Computed values

Within LDA+U, Sr2CoN2O8 (C2/m, monoclinic) (at 8 GPa) is found to have a magnetic moment per atom of 0.2 μ_B/atom.
Ge2Si7C3 (Cm, monoclinic) was studied in PET-MAD-S 1.6 (machine-learned potential), where its elastic Debye temperature θD equals 652.9 K.
germanium ditelluride (I4/mcm, tetragonal) was studied in DFT (PBEsol), where its density equals 6.794 g/cm³, its mean nearest-neighbor separation equals 2.931 Å, its lattice parameter a equals 6.590 Å, its c lattice constant equals 7.381 Å and its average Ge-site bond length (8 nearest neighbors) equals 3.108 Å.
Within DFT (r2SCAN), V2Ti3Si4 (P21/c) is found to have a lattice parameter a of 6.569 Å, a b-axis lattice constant of 6.594 Å, a c lattice constant of 6.324 Å, a density of 4.597 g/cm³, a mean nearest-neighbor separation of 2.454 Å and a lattice parameter β (conventional cell) of 109.3 deg.
elemental fluorine (Fmmm, orthorhombic) was studied in r2SCAN0, where its calculated minimum direct band gap equals 7.375 eV.
KIrO2 (P-3m1) was studied in SevenNet-0 (machine-learned potential), where its B0 equals 87 GPa.
Within DFT (PBEsol), magnesium indium tin antimonide (MgInSnSb) (P4mm, tetragonal) (on the lattice of MgInSnBi) is found to have a mean nearest-neighbor separation of 3.202 Å and an average Sb-site bond length (12 nearest neighbors) of 3.331 Å.
Within hybrid DFT (HSE06), CrIBr2 (C2) (spins alternating (100) planes) is found to have a magnetic moment per atom of 0.0 μ_B/atom.
MnWCr10 (P-1) was studied in HISS, where its calculated band gap equals 0.0 eV.
Within RPA@r2SCAN, CdSe (P63/mmc) (started as C2/m) is found to have a ΔE relative to the NiAs-type structure of -21.83 meV/atom.
RbReF6 (R-3) (on the lattice of CsReF6) was studied in DFT (r2SCAN), where its spin polarization ratio near the Fermi energy equals 100 % and its max. atomic spin moment ms equals 1.687 μ_B.
fcc copper was studied in GFN1-xTB (tight binding), where its G_Hill equals 18.21 GPa, its polycrystalline Young's modulus (Hill) equals 50.41 GPa, its C11 equals 87.97 GPa, its C12 equals 64.58 GPa, its C44 equals 24.51 GPa and its Poisson's ratio (Hill) equals 0.384. In experiments on Cu (Fm-3m), the shear modulus is 48.3 GPa (293 K, isotropic aggregate), the Young's modulus is 130 GPa (fcc, 298 K), the C11 is 176 GPa (fcc), the C12 is 121 GPa (fcc, single crystal), the C44 is 75.39 GPa (single crystal, 300 K) and the Poisson's ratio is 0.35 (298 K).